Simulation summary

1T-TiLiSe2 [P-3m1]
functional: r2SCAN meta-GGA
magnetic moment: 0.25 μB per atom

monoclinic MgS2O7 [P2_1/c], start: r²SCAN
functional: G₀W₀@r2SCAN
lowest direct r2SCAN+G0W0 bandgap: 10.06 eV
E_g,dir − E_g (G0W0 on r2SCAN): 0.00 eV

HfGeF8 [C2/c]
functional: r2SCAN meta-GGA
average volume per atom: 13.7 Å³ per atom

monoclinic Li2FeSnO4 (lithium iron tin oxide) [C2/c]
functional: r2SCAN+U
highest magnetic moment on any atom: 3.42 Bohr magnetons
saturation magnetization: 0.00 T
E(lowest non-FM order) − E(FM): -3 meV per magnetic atom

orthorhombic GdMg4Cu2Cd intermetallic [Immm]
functional: r2SCAN meta-GGA
highest magnetic moment on any atom: 7.18 Bohr magnetons
saturation magnetization: 0.00 T
absolute DOS spin polarization at E_F: 0.0 %
E(lowest non-FM order) − E(FM): -10.2 meV per magnetic atom

cubic Lu2MgO4 (lutetium magnesium oxide) [Fd-3m]
functional: HSE06 hybrid DFT
calculated bandgap: 5.44 eV

cubic LiVCo2 intermetallic [Fm-3m]
functional: GGA-PBE
average volume per atom: 10.9 Å³ per atom

SrZn2 [P-62m]
functional: r2SCAN meta-GGA
average volume per atom: 24.0 Å³ per atom
lab value: SrZn2 (Imma): volume = 24.28 Å³/atom (diffraction)

scheelite-type WBaO4 [I4_1/a]
functional: r2SCANh
average volume per atom: 16.8 Å³ per atom

RbTl2LuF6 [P21/c]
functional: GGA-PBE
D_calc: 6.06 g/cm³
formation energy with respect to competing phases: -9 meV/atom
E_coh: 4.47 eV atom⁻¹

tetragonal PbIF [P4/nmm]
functional: HSE06 hybrid DFT
calculated direct band gap: 2.89 eV

tetragonal VCsOF3 [P4bm]
functional: GGA-PBEsol
frontier d-band width W: 0.85 eV
magnitude of the largest tight-binding hopping matrix element of the frontier d bands: 0.109 eV
energy spread of the frontier d-orbital levels: 0.00 eV